Ta₇ZrC₈ [I4/mmm, no. 139], (001) in-plane biaxial strain of +2.4%
functional: GGA-PBEsol
lattice constant a: 4.579 Å
lattice constant c: 17.71 Å
density: 13.01 g/cm³
mean distance to the nearest neighbour: 2.205 Å
shortest distance from Ta to its first shell of neighbours: 2.184 Å
longest distance from Ta to its first shell of neighbours: 2.290 Å

MgGeO₃ ilmenite
functional: HSE06@PBE
calculated band gap: 5.4 eV
experimental value: MgGeO3 (Pbca): optical gap = 5.68 eV (polycrystal, 295 K, diffuse reflectance)

2H-MoTe₂, pressurized to 1 GPa
functional: rev-vdW-DF2
calculated smallest direct gap: 1.018 eV
experimental value: MoTe2 (P63/mmc) at ambient pressure: smallest direct gap = 1.06 eV (spectroscopic ellipsometry)

Ni₃Mn [P4/mmm, no. 123]
functional: GGA-PBE
lattice constant a: 2.513 Å
lattice constant c: 7.085 Å
density: 8.575 g/cm³
mean distance to the nearest neighbour: 2.503 Å

fluorite-type SrCl2 [Fm-3m]
functional: GGA-PBEsol
bulk modulus: 38 GPa
experimental value: bulk modulus = 33.5 GPa (fluorite, 300 K, adiabatic, from single-crystal constants, pulse ultrasonic elastic constants)

MoRu [P4/mmm], on the lattice of NbRu
functional: GGA-PBEsol
density of states within about 0.2 eV of the Fermi level: 1.622 states/eV per atom
mean Fermi velocity: 3.947 10⁵ m/s

ordered WS₁.₇₅Se₀.₂₅ [Pm, no. 6], uniaxially strained by +0.5% along [010]
functional: GFN1-xTB (tight binding)
electron effective mass: 0.63 m_e

Hf2TaNbC4 [I4/mmm]
functional: GGA-PBE
volume: 12 Å³/atom

GaScYN₃ [Cm, no. 8]
functional: GGA-PBEsol
lattice constant a: 14.32 Å
lattice constant b: 3.209 Å
lattice constant c: 6.337 Å
density: 5.741 g/cm³
mean distance to the nearest neighbour: 2.151 Å
β of the conventional cell: 102.7 °

Cd₃Se₂Te [P3m1, no. 156], strained +2.4% in shear between [11̄00] and [112̄0]
functional: bond-order (force field)
energy relative to the unstrained cell: 0.981 meV/atom
shear stress: 0.443 GPa

ordered In₀.₅Ga₁.₅O₃ [Cm, no. 8], (010) in-plane biaxial strain of -0.5%
functional: GFN1-xTB (tight binding)
volume: 12 Å³/atom

Y2OTe2 [P-6m2], +2% uniaxial strain along [0001]
functional: GW (G0W0 from PBE)
calculated smallest direct gap: 1.280 eV

Sc₄GeO₈ [C2/m, no. 12], in the unit cell of Ga₄GeO₈
functional: DFT-LDA
calculated smallest direct gap: 3.681 eV

1T-HfSe₂ [P3̄m1, no. 164]
functional: PBE+D3(BJ)
lowest optical phonon at the zone centre (negative if imaginary): 97.92 cm⁻¹

In₂MgGeO₆ [P6̄m2, no. 187]
functional: MACE-MPA-0 (machine-learned potential)
elastic constant C44: 70.27 GPa

TaNb4N5 [P-6m2], -2.4% biaxial strain in the (11-20) plane
functional: r²SCAN
remark: doubtful
energy relative to the unstrained cell: 30.84 meV/atom

GaIn₂Te₂Se [Immm, no. 71], pressurized to 3 GPa
functional: PET-OMat-S (machine-learned potential)
volume: 26 Å³/atom

anatase TiO₂, uniaxially strained by +1.2% along [001]
functional: rev-vdW-DF2
lowest optical phonon at the zone centre (negative if imaginary): 129.7 cm⁻¹

GeSiCSn [R3m], +1.2% biaxial strain in the (10-10) plane
functional: GGA-PBE
calculated band gap: 0.0 eV

TlCu2Br3 [Cmcm]
functional: AM05
remark: without LO-TO splitting
highest zone-center phonon: 217 cm-1

one-dimensional long-period superstructure Cu₃Pd [P4/mmm, no. 123]
functional: GGA-PBEsol
density of states within about 0.4 eV of the Fermi level: 0.316 states/eV per atom

CuAg [P4/mmm, no. 123], uniaxially strained by -3% along [001]
functional: r²SCAN
calculated band gap: 0.0 eV

AlTi₆SiC₄ [P6̄m2, no. 187]
functional: GGA-PBE
volume: 12 Å³/atom

In₂GaSbAs₂ [I4̄m2, no. 119]
functional: PBE+D3(BJ)
volume: 29 Å³/atom